Simulation summary

- Ba₂TiFeO₆ in Fm3̄m, No. 225, neutral Va_Fe, supercell size: 40 atoms, reference: pure elements: DFT-PBEsol formation energy 6.81 eV
- ZnAg in Fd3̄m, No. 227: r²SCAN+SOC mean atomic volume 15.7 Å³ per atom; vs observed: ZnAg (Pm-3m): volume 15.72 Å³/atom (diffraction)
- HfSnPtS₆, Sb_Pt in a sheet, 1 in every 4 substituted: DFT-PBEsol computed widest band gap in the vicinity of the Fermi level 0.489 eV, computed highest occupied to lowest unoccupied eigenvalue gap 0.000 eV
- Zr₃Ti₅Si₄ in Pm, No. 6: TM (remark: doubtful: it includes the strain energy of another functional's geometry) E_form -0.79 eV/atom
- NaY3SiS7 in P63, neutral Si interstitial, 24-atom cell: hybrid DFT (HSE06) computed widest band gap in the vicinity of the Fermi level 1.686 eV, computed highest occupied to lowest unoccupied eigenvalue gap 1.686 eV
- Sr₅CaO₆ in C2/m, No. 12, (010)-oriented surface, t_film = 16.1 Å: hybrid DFT (HSE06) computed band gap 2.85 eV
- Hf₃Cu in P4/mmm, No. 123, Zn_Cu, 1 in every 8 substituted: DFT (r2SCAN) ΔE_sub -0.07 eV
- Ir₂Si in Pnma, No. 62: HSEsol+SOC electronic density of states near the Fermi level (within about 0.4 eV) 0.351 states/eV per atom